DFT results

compound & space group & system & method & remark & result & experiment \\
\hline
parascandolaite (potassium trifluoromagnesate) & - & +0.5% equibiaxial strain in (110) & GW (G0W0@PBE) & - & theoretical smallest direct gap 11.32 eV & - \\
Ge3SiO8 & Cmmm & +2% equibiaxial strain in (001) & PBEsol & - & static dielectric constant 15 & - \\
Ga2AlAs2Sb & Imm2 & - & LDA & - & lowest optical phonon at the zone centre (negative if imaginary) 59.20 cm⁻¹ & - \\
α-trisilicon tetranitride & - & - & PW91 & - & formation energy -1.2 eV per atom & formation enthalpy = -828.7 kJ/mol (powder, 298.15 K, fluorine combustion calorimetry) \\
rhombohedral germanium(II) telluride & - & -0.75% equibiaxial strain in (0001) & PBEsol & - & lattice constant a 4.132 Å; lattice constant c 10.56 Å; density 6.391 g/cm³; mean distance to the nearest neighbour 2.819 Å; shortest distance from Ge to its first shell of neighbours 2.819 Å; longest distance from Ge to its first shell of neighbours 3.124 Å & unstrained GeTe (R3m): a = 4.16, c = 10.677 Å (powder XRD), density = 6.14 g/cm³ \\
Ga3PAs2 & P3m1 & - & PET-OMat-S (machine-learned potential) & - & elastic constant C44 36.16 GPa; Poisson's ratio (Hill average) 0.236; Vickers hardness (empirical estimate) 6.179 GPa; longitudinal speed of sound in a polycrystal 5.002 km/s; transverse speed of sound in a polycrystal 2.941 km/s; elastic Debye temperature 342.2 K & - \\
SnSi7C8 & R3m & - & GFN1-xTB (tight binding) & - & theoretical band gap 1.7 eV & - \\
cobalt metal (Co) & Cmcm & - & PBE & - & magnetic moment 1.6 μB per atom & Co (phase not stated): saturation moment per atom = 1.71 μB (ground state) \\
ferroelectric lithium metatantalate & R3c & - & PW91 & - & electron effective mass 1.05 electron masses & - \\
Au3NbSe3S & R3m & - & PBE0@PBE & - & theoretical smallest direct gap 2.345 eV & - \\
wurtzite indium monoarsenide & P6_3mc & +2% biaxial strain parallel to (0001), zero out-of-plane strain & SevenNet-0 (machine-learned potential) & - & energy relative to the unstrained cell 6.315 meV/atom; mean in-plane stress, positive in tension 1.607 GPa & - \\
4H-zinc monosulfide & - & - & PBEsol & - & volume 19 Å³ per atom & volume = 19.81 Å³/atom (4-layer polytype, diffraction) \\
RuCoNiGe6 & Imm2 & on the lattice of RuCoNiSi6 & PBEsol & - & density of states within about 0.2 eV of the Fermi level 0.353 states/eV per atom & - \\
Ti3MoAl8 & Imm2 & +3% biaxial strain in the (001) plane & PBEsol & - & volume 16 Å³ per atom & - \\
HfZrTiN3 & Imm2 & ε_[100] = +0.75%, uniaxial & SevenNet-l3i5 (machine-learned potential) & - & volume 11 Å³ per atom & - \\
Ga3AlSbPAs2 & Pm & -1.5% equibiaxial strain in (001) & PBEsol & - & longest distance from Al to its first shell of neighbours 2.481 Å; strain normal to the (001) plane 0.921 % & - \\
Zn2SeTe & P3m1 & - & B3LYP & - & theoretical band gap 1.7 eV & ZnSe0.5Te0.5 (alloy, F-43m): band gap = 2.12 eV \\
Ni4Sn3Si & Pm & +3% biaxial strain in the (010) plane & r2SCAN & - & volume 16 Å³ per atom & - \\
PbCaTi2O6 & I-42m & - & PBE & - & volume 12 Å³ per atom & - \\
InGa5Te5Se & - & 2D sheet, biaxial in-plane strain ε = +1.5% & PBE & - & mean distance to the nearest neighbour 2.611 Å; height between the outermost atoms 5.376 Å; shortest distance from Te to its first shell of neighbours 2.694 Å; longest distance from Te to its first shell of neighbours 2.866 Å & - \\
trilithium bismuthide (Li3Bi) & P6_3/mmc & - & r2SCAN & - & theoretical band gap 0.0 eV & Li3Bi (Fm-3m): band gap = 0.7 eV (thermal gap) \\
In2GaSb3 & Imm2 & - & MACE-MPA-0 (machine-learned potential) & - & shear modulus (Hill average) 20.30 GPa; Young's modulus (Hill average) 52.74 GPa & - \\
CaZn3O4 & Amm2 & - & PBEsol+D3 & - & theoretical smallest direct gap 1.137 eV & - \\
ZnIn2S4 & P63mc & -1% uniaxial strain along [1-100] & PBE+D3(BJ) & - & lattice constant a 3.858 Å; lattice constant c 24.42 Å; density 4.437 g/cm³; mean distance to the nearest neighbour 2.441 Å; shortest distance from S to its first shell of neighbours 2.298 Å; longest distance from S to its first shell of neighbours 2.714 Å & unstrained ZnIn2S4 (layered hexagonal): density = 4.38 g/cm³; unstrained ZnIn2S4 (polytype IIb, P63mc): a = 3.85, c = 24.68 Å (300 K) \\
Co6TiSiGe5 & P6mm & - & PBEsol & - & volume 12 Å³ per atom & - \\
Li6CuGa & P-6m2 & - & PET-OMAD-S (machine-learned potential) & - & volume 15 Å³ per atom & - \\
AuCuSn2 & P3m1 & -1% uniaxial strain along [0001] & r2SCAN+D3(BJ) & - & theoretical band gap 0.0 eV & - \\
Ge3Si5C4 & Pm & - & r2SCAN & - & lattice constant a 4.872 Å; lattice constant b 3.001 Å; lattice constant c 11.18 Å; density 4.132 g/cm³; mean distance to the nearest neighbour 1.933 Å; β of the conventional cell 92.29 ° & - \\
Hf2ZrS6 & R-3 & +1% equibiaxial strain in (0001) & SevenNet-0+D3(BJ) (machine-learned potential) & without LO-TO splitting & highest zone-center phonon 335 cm⁻¹ & - \\
gallium monotelluride (GaTe) & - & 2D sheet, biaxial in-plane strain ε = -2% & HSE06@PBE & - & electron affinity 3.4 eV & - \\
MoRu2Al & Fm-3m & in the MoCo2Al lattice & LDA & - & mean distance to the nearest neighbour 2.493 Å; mean distance from the Ru site to its 8 nearest neighbours 2.493 Å & - \\
PbAs2O6 & P-31m & on the lattice of HgAs2O6 & vdW-DF & - & shear modulus (Hill average) 60.97 GPa; Young's modulus (Hill average) 160.0 GPa; elastic constant C11 285.2 GPa; elastic constant C12 126.4 GPa; elastic constant C13 96.42 GPa & - \\